DFT results

[the Hubbard-I limit (on PBEsol, with multiplets scaled to measurement)] CeYSb2 [R-3m]: f-ion valence in the Hubbard-I approximation = 3, Hubbard-I charge-transfer energy ΔCT (filled bands → f shell) = 4.0 eV
[the Hubbard-I limit (on PBEsol, with multiplets scaled as the lanthanides' are)] UGeTe₄ [Cmc2₁, orthorhombic]: f-ion valence in the Hubbard-I approximation = 4, Hubbard-I charge-transfer energy ΔCT (filled bands → f shell) = 0.5 eV
[the Hubbard-I limit (on PBEsol, with multiplets scaled to measurement)] Dy₂O₂(CN₂) [P-3m1, trigonal]: f-ion valence in the Hubbard-I approximation = 3, Hubbard-I charge-transfer energy ΔCT (filled bands → f shell) = 5.6 eV
[the Hubbard-I limit (on PBEsol, with multiplets scaled to measurement)] Eu₂RuH₆ [Fm-3m, cubic]: f-ion valence in the Hubbard-I approximation = 2